DFT results

Crystal & Space group & Case & experiment & Theory & Result \\
\hline
Ba3Sb2P4 & P-1, triclinic & - & - & PET-MAD, harmonic, on a structure that the potential relaxed and DFT didn't & wavenumber of the lowest-lying q = 0 optical phonon computed with an ML potential (negative for an unstable mode) -18 1/cm; MLIP highest zone-center phonon frequency without the non-analytical correction 408 1/cm; minimum phonon frequency over cell-doubling q-points with a machine-learned interatomic potential (negative values denote imaginary frequencies) -24 1/cm; imaginary soft-mode frequency from an ML potential (most negative value, 0 if none) -24 1/cm; highest phonon frequency from a machine-learned interatomic potential 409 1/cm \\
LiCl & P63mc & type: rock salt & - & the RPA on a second structure type (on r²SCAN's orbitals) & ΔE_RPA (rock salt − this phase) -5 meV per atom \\
Sb2O3 & Fd-3m & - & volume 17.17 Å³/atom (diffraction) & DFT-r2SCAN & cell volume per atom 18.0 A^3/atom \\
MnAlF7 & Imma & element: Li & - & DFT-r2SCAN & average binding energy of interstitial Li 4.92 eV; average lithium insertion voltage 4.92 V; volume expansion upon Li insertion 10.3 %; lithium uptake in atoms per formula unit 1; energy above the convex hull of competing phases when fully loaded with lithium 41 meV per atom \\
rock-salt CoO & Fm-3m & - & formation enthalpy -58 kcal/mol, or -1.26 eV/atom (298 K) & DFT-r2SCAN & heat of formation -1.07 eV atom⁻¹ \\
Cu3ScO6 & Cmmm, orthorhombic & - & - & r²SCAN+U & modulus of elasticity in shear 79 GPa; Young's modulus of elasticity 208 GPa \\
YPtCrO5 & Pmn21 & - & - & r²SCAN+U & cell volume per atom 11.0 A^3/atom \\
Fe2Pt & I4/mmm & - & - & DFT-r2SCAN & calculated E_g 0.00 eV \\